Formula	Symmetry	Case	Theory	Volume [Å3/atom]	measured
InSc$_{2}$Y$_{2}$N$_{5}$	No. 139	-	PET-OMAD-S (machine-learned potential)	12.8	-
oldhamite (CaS)	-	at 2 GPa	DFT (PBEsol)	21.6	CaS (Fm-3m) at ambient pressure: volume = 23.03 Å³/atom (diffraction)
SnSiO$_{4}$	No. 7	-	DFT (PBEsol)	17.3	-
Ge5SiN8	F-43m	+1.5% uniaxial strain along [111]	PET-OMat-S (machine-learned potential)	10.0	-
Tl$_{2}$CaSi$_{2}$	No. 99	(110) plane strained biaxially by +0.5%	SevenNet-0 (machine-learned potential)	30.8	-
RbLiCu2Br6	I-4m2	at 1.5 GPa	DFT (PBEsol)	24.7	-
TiO$_{2}$-II	No. 60	-	vdW-DF	10.8	TiO2 (P42/mnm): volume = 10.39 Å³/atom (diffraction)
Al2PAs	R3m	-	GFN1-xTB (tight binding)	21.5	-